Ag3MnF7 [Cm] by LDA → total magnetic moment per atom 0.27 μ_B/atom
FePtNi4 [C2/m], +3.6% shear strain between [001] and [010] by r²SCAN → total magnetic moment per atom 1.04 μ_B/atom
RbPrSe2 [R-3m] by PBEsol+U+SOC → total magnetic moment per atom 0.48 μ_B/atom
CaCo2As2 [I4/mmm] by r²SCAN → total magnetic moment per atom 0.33 μ_B/atom
Ca2MnCl6 [R-3] by BEEF-vdW → total magnetic moment per atom 0.56 μ_B/atom
Co8Cu [I4/mmm] by TM → total magnetic moment per atom 1.50 μ_B/atom
VPtS2Te2 [P2/m], on the lattice of NbPtS2Te2 by rev-vdW-DF2 → total magnetic moment per atom 0.22 μ_B/atom
Cs3MnO4 [I-42m] by r²SCAN0 → total magnetic moment per atom 0.25 μ_B/atom
MnRhCoGe [F-43m] by r²SCAN → total magnetic moment per atom 1.26 μ_B/atom [experimental value: saturation moment per atom = 1.225 μB (LiMgPdSn-type (Y-type) cubic Heusler, 5 K, vibrating sample magnetometry up to 50 kOe)]
FeGe2 [I4/mcm], -1.5% uniaxial strain along [001] by WC → total magnetic moment per atom 0.39 μ_B/atom
Mn2NiMoO6 [R3] by PBEsol (remark: doubtful) → total magnetic moment per atom 0.72 μ_B/atom
MoInF6 [Fm-3m] by PBEsol → total magnetic moment per atom 0.38 μ_B/atom